DFT results

crystal & space group & case & method & remark & result & measured \\
\hline
GaGe$_{3}$N$_{5}$ & Pna2$_{1}$ & - & DFT (r2SCAN) & - & formation energy per atom -0.22 eV atom⁻¹ & - \\
CoNb$_{3}$S$_{6}$ & P6$_{3}$22 & - & r2SCAN+rVV10 & - & formation energy per atom -1.23 eV atom⁻¹ & - \\
SrScCoRuAg & P2$_{1}$/m & - & DFT (r2SCAN) & - & mass per unit volume 5.98 g/cc; energy above the convex hull of competing phases 94 meV per atom; atomisation energy per atom 4.19 eV atom⁻¹; density of states at the Fermi level 0.65 per eV per atom & - \\
HgMnS$_{2}$ & Pna2$_{1}$ & transition: Néel & HSE06 fit to orders & - & molecular-field Néel point (HSE06 fit to ordered spin states) 294 K; Curie-Weiss temperature from HSE06 energy mapping -322 K; width of the magnon spectrum from mapping HSE06 energies of magnetic orders onto a spin model 31 meV; spin-wave velocity (HSE06, total-energy mapping) 12.7 km s⁻¹ & - \\
CuGaO$_{3}$ & Ibca & - & DFT (r2SCAN) & - & formation energy per atom -1.26 eV atom⁻¹ & - \\
Fe7As17 & C2/m & - & DFT (r2SCAN) & the magnetic order is undecided & magnetization M 0.12 μB/atom & - \\
CaPtOF2 & Pmm2 & - & DFT (r2SCAN) & the magnetic order is undecided & largest atomic magnetic moment 0.10 μ_B; μ$_{0M}$ 0.00 T; abs((N_↑ − N_↓)/(N_↑ + N_↓)) at E$_{F}$ 3 %; energy change from FM to the most stable non-FM ordering 2 meV per magnetic atom & - \\
MnNi$_{3}$ & P6$_{3}$/mmc & - & DFT (r2SCAN) & - & volume per atom 11.3 Å³/atom & MnNi3 (Pm-3m): volume = 11.60 Å³/atom (diffraction) \\
silver ruthenium chloride (Ag3RuCl6) & R3 & - & r2SCAN+rVV10 & - & volume per atom 21.8 Å³/atom & - \\
(001)-oriented Co$_{2}$Zn$_{3}$ surface & I4/mmm & - & r2SCAN+rVV10 & - & work function Φ 4.05 eV & - \\
BaInNb2N5 & Cmcm & - & DFT (r2SCAN) & - & formation energy per atom -0.81 eV atom⁻¹ & - \\
ZnB4Sb3 & P1 & - & r2SCAN+rVV10 & - & formation energy per atom 0.12 eV atom⁻¹ & - \\